Calculated properties

We ran rev-vdW-DF2 on CF$_4$ [No. 217] and found that its V/N is 14.9 Å³/atom. Experimentally, CF4 (C2/c) has a volume of 13.32 Å³/atom (diffraction).
When CeThON2 [P3m1] is calculated with DFT-r2SCAN, the V/N is 15.4 Å³/atom.
We ran DFT-r2SCAN on HfCuSi [No. 62] and found that its V/N is 15.0 Å³/atom.
We ran DFT-r2SCAN on Al2B5 [C2/m] and found that its V/N is 8.9 Å³/atom.
When Ru$_5$Si$_3$ [No. 123] is calculated with DFT-r2SCAN, the V/N is 12.7 Å³/atom.
When MgNi2Al [Fm-3m] is calculated with DFT-r2SCAN, the V/N is 12.5 Å³/atom.
We ran r²SCAN+rVV10 on Ti$_5$Sn$_3$O [No. 193] and found that its V/N is 16.5 Å³/atom.
When Na3AgMo4O12 [Im-3] is calculated with DFT-r2SCAN, the V/N is 11.4 Å³/atom.